DFT results

We ran r2SCAN+rVV10 on Cd2HgMgSe4 (space group I-42m) and found that its formation energy is -0.78 eV/atom.

When PbScLi (space group F-43m) is calculated with DFT (r2SCAN), the formation energy is -0.39 eV/atom.

When GaPt (space group Pnma) is calculated with DFT (r2SCAN), the formation energy is -0.71 eV/atom. As measured, GaPt (P213) has a formation enthalpy of -114.6 kJ/mol (298 K, direct synthesis calorimetry).

We ran DFT (r2SCAN) on GaFe2NiTe2 (space group P63/mmc) and found that its formation energy is -0.19 eV/atom.

We ran DFT (r2SCAN) on La3O3(BO3) (space group P-3) and found that its formation energy is -3.32 eV/atom.

When VSi2 (space group F222) is calculated with DFT (r2SCAN), the formation energy is -0.43 eV/atom. In the lab, VSi2 (P6222) shows a formation enthalpy of -30 kcal/mol, or -0.434 eV/atom (298 K).

We ran r2SCAN+rVV10 on Po3Se4 (space group P2/c) and found that its formation energy is 0.01 eV/atom.

We ran DFT (r2SCAN) on Ti4Hg3CaO12 (space group Im-3) and found that its formation energy is -2.43 eV/atom.

We ran hybrid DFT (HSE06) on B12O15N2 (space group R32) and found that its formation energy is -2.29 eV/atom.

We ran DFT (r2SCAN) on Zn15CdAg5Cu15Mg4 (space group R-3m) and found that its formation energy is -0.04 eV/atom.

When InZr3Se4 (space group Pm-3m) is calculated with DFT (PBEsol), the formation energy is -0.85 eV/atom.

When CuGeSbTeSe2 (space group R3m) is calculated with hybrid DFT (HSE06), the formation energy is -0.15 eV/atom.

We ran DFT (r2SCAN) on Fe2Mn2PS3 (space group Amm2) and found that its formation energy is -0.66 eV/atom.

When SnCsCl3 (space group R3m) is calculated with r2SCAN+rVV10, the formation energy is -1.70 eV/atom.

We ran r2SCAN+U on AuMnTlO5 (space group Pbam) and found that its formation energy is -0.99 eV/atom.

We ran DFT (r2SCAN) on Ti2O3F2 (space group I41/amd) and found that its formation energy is -3.44 eV/atom.

When Pb2Ba5Na4Sb4 (space group P-3m1) is calculated with optB86b-vdW, the formation energy is -0.80 eV/atom.

We ran DFT (r2SCAN) on Hf3Zn3LuF21 (space group C2/c) and found that its formation energy is -3.61 eV/atom.

When BaPbFeNbO6 (space group Aem2) is calculated with r2SCAN+U, the formation energy is -2.48 eV/atom.

When GaAgTeS (space group Pna21) is calculated with DFT (r2SCAN), the formation energy is -0.45 eV/atom.

When VNiO2 (space group P21/m) is calculated with DFT (r2SCAN), the formation energy is -1.82 eV/atom.

We ran r2SCAN+D4 on YbB (space group Cmcm) and found that its formation energy is -0.37 eV/atom.

When AlIn2Sb3 (space group I-4m2) is calculated with HSEsol, the formation energy is -0.21 eV/atom.

When Cd13Na (space group Fm-3c) is calculated with DFT (r2SCAN), the formation energy is -0.04 eV/atom.

When SbTe (space group R-3m) is calculated with r2SCAN+D4, the formation energy is -0.04 eV/atom.

We ran DFT (r2SCAN) on PdSi3P4 (space group I-42m) and found that its formation energy is -0.25 eV/atom.

We ran DFT (r2SCAN) on Mg3HgS4 (space group P-4m2) and found that its formation energy is -1.28 eV/atom.

When YTiO3 (space group P-1) is calculated with r2SCAN+U, the formation energy is -3.53 eV/atom.

When TiZrZn2N4 (space group Pmc21) is calculated with DFT (r2SCAN), the formation energy is -1.07 eV/atom.

When Li3MgHf8Zr4N16 (space group I4/mmm) is calculated with DFT (PBEsol), the formation energy is -1.72 eV/atom.

When GaZn3Pt4 (space group Pmmm) is calculated with optB86b-vdW, the formation energy is -0.56 eV/atom.

We ran vdW-DF3-opt2 on AlBaSi (space group P-6m2) and found that its formation energy is -0.45 eV/atom.